DFT results

With rev-vdW-DF2, we obtain for PdBi2S6 [C2/m] a V/N of 23.5 Å^3/atom.

With PET-OMat-S (machine-learned potential), we obtain for PdNiSn2 [Pmn21] a V/N of 18.5 Å^3/atom.

Experimentally, Pt (Fm-3m) has a volume of 15.08 Å³/atom (diffraction). Calculations on Pt [Fm-3m] with PBE yield a V/N of 15.6 Å^3/atom.

With PBEsol, we obtain for Pt5TlSi [P4/mmm] ((001)-plane biaxial strain: +1.5%) a V/N of 16.2 Å^3/atom.

With PET-MAD-S 1.6 (machine-learned potential), we obtain for Cd2InN [Cmcm] (remark: doubtful: it relaxed to a cell whose proportions differ from the given one's by over 8%) a V/N of 19.1 Å^3/atom.

With PBE, we obtain for Fe2Cu2InAl [P-6m2] a V/N of 14.0 Å^3/atom.

When TeO2 (P41212) is measured, the volume is 14.70 Å³/atom (diffraction). With SevenNet-l3i5 (machine-learned potential), we obtain for α-TeO2 [P41212] a V/N of 15.7 Å^3/atom.

Calculations on Co2GaAl [P4/mmm] ((100)-plane biaxial strain: +0.8%) with PBE yield a V/N of 11.9 Å^3/atom.

With PBE, we obtain for Ruddlesden–Popper Ba3Zr2O7 a V/N of 16.3 Å^3/atom.

Measurements on unstrained AgAlO2 (Pna21) find a volume of 12.73 Å³/atom (diffraction). Calculations on orthorhombic AgAlO2 ((010)-plane biaxial strain: -1.2%) with WC yield a V/N of 12.5 Å^3/atom.

With PET-OMat-S (machine-learned potential), we obtain for Fe5B2Si [I4/mcm] (-0.75% uniaxial strain parallel to [001]) a V/N of 9.7 Å^3/atom.

With PBEsol, we obtain for TiPdSi2 [Pmn21] (-0.5% uniaxial strain parallel to [001]) a V/N of 14.1 Å^3/atom.

Calculations on FeCo3S8 [R-3] with PBEsol yield a V/N of 13.0 Å^3/atom.

When NaYO2 (C2/c) is measured, the volume is 13.62 Å³/atom (diffraction). Calculations on NaYO2 [R-3m] with PBEsol yield a V/N of 13.7 Å^3/atom.

Calculations on HfNb2Mo3N6 [P3m1] with r2SCAN yield a V/N of 10.6 Å^3/atom.

Calculations on LiAg7 [Fm-3m] (-0.8% uniaxial strain parallel to [110]) with GFN1-xTB (tight binding) yield a V/N of 18.4 Å^3/atom.